LiAlO2 (I41/amd): theory against experiment

Lattice constant c. Measurements give 8.3 Å (δ). Calculations give 8.284 Å with r2SCAN meta-GGA, 8.44 Å with DFT (PBE), 8.314 Å with HSE06 hybrid DFT and 8.32 Å with DFT (PBEsol).

Lattice constant a. Measurements give 3.887 Å (δ) and 3.887 Å (powder, diffraction). Calculations give 3.877 Å with DFT (PBEsol), 3.91 Å with DFT (PBE), 3.862 Å with r2SCAN meta-GGA and 3.861 Å with HSE06 hybrid DFT.

Density. Experiment gives 3.51 g/cm³ (δ). Calculations give 3.56 g/cm³ with r2SCANh, 3.53 g/cm³ with r2SCAN meta-GGA, 3.54 g/cm³ with HSE06 hybrid DFT, 3.498 g/cm³ with DFT (PBEsol), 3.61 g/cm³ with r2SCAN0 and 3.394 g/cm³ with DFT (PBE).